First-principles data

Calculations on FeCuSi (P6₃/mmc) with PBEsol (remark: not the ground state) yield a density ρ of 7.381 g/cm³, a mean nearest-neighbour distance of 2.339 Å, a lattice parameter a of 3.934 Å, a unit-cell parameter c of 4.952 Å and a mean bond length between the Cu site and its 11 nearest neighbours of 2.480 Å. Calculations on In₄PAsSb₂ (I-42m) with revPBE0 yield a calculated energy band gap of 0.93 eV. Calculations on HgI (I4/mmm) (ε_biax = -3% in the (001) plane) with rev-vdW-DF2 yield an energy relative to the unstrained structure of 6.244 meV/atom and a mean in-plane stress σ_∥ (positive = tensile) of -0.996 GPa. With LDA, we obtain for In₂SSe₂ (P-3m1) (remark: doubtful: the gap is so narrow that the bands may be crossed or inverted) a calculated energy band gap of 0.06 eV. Calculations on Co₃Pt (I4/mmm) with AM05 yield a D(E) averaged from about 0.2 eV below to about 0.2 eV above E_F of 1.086 states/eV per atom, a spin polarisation of the electronic states near the Fermi level of -73.78 % and a largest atomic spin magnetic moment of 1.830 Bohr magnetons. Calculations on Chevrel-phase Mo₃Te₄ (ε_biax = +0.8% in the (11-20) plane) with PET-MAD-S 1.6 (machine-learned potential) yield an average volume per atom of 26.6 Å³ per atom. Measurements on unstrained Mo3Te4 (R-3) find a volume of 24.94 Å³/atom (293 K, diffraction). Calculations on BaMn₂F₆ (P-31m) (constrained to the PbMn₂F₆ lattice) with PBEsol+U yield a net magnetization of 1.11 μB/atom. With PBEsol, we obtain for Cu₃AgCd₂Si₂S₈ (C2) a calculated energy band gap of 0.95 eV. With PBEsol, we obtain for Cd₈S₆TeSe (Pm) a calculated minimum vertical band gap of 0.848 eV. Calculations on Hf₃VN (Pm-3m) (constrained to the Hf₃TaN lattice) with TM yield a D(E) averaged from about 0.2 eV below to about 0.2 eV above E_F of 0.762 states/eV per atom and a largest atomic spin magnetic moment of 0.003 Bohr magnetons. With PBEsol, we obtain for HfIrSn (P-62m) a D(E) averaged from about 0.2 eV below to about 0.2 eV above E_F of 0.190 states/eV per atom. With SG4, we obtain for Mg₃Cd₂ZnSe₆ (P3m1) a bulk modulus B of 51 GPa. Calculations on Cu2CdSiS3Se (Cm) with PBEsol yield a CBM effective mass of 0.14 m_0. With CHGNet 0.3.0 (machine-learned potential), we obtain for Ag₂Li₂MoO₄ (C2/m) (remark: doubtful: it relaxed to a cell whose proportions differ from the given one's by over 8%; without LO-TO splitting) a highest optical phonon frequency at Γ of 542 cm^-1. With evGW0@PBEsol, we obtain for La₂Sb₂O₄I₃Br (I4mm) a calculated energy band gap of 2.21 eV. With HSE06+D3, we obtain for Ga₄Al₄Se₇S (P3m1) (ε_biax = +1.5% in the (0001) plane) an ε_zz (z normal to the (0001) plane) of -0.739 %.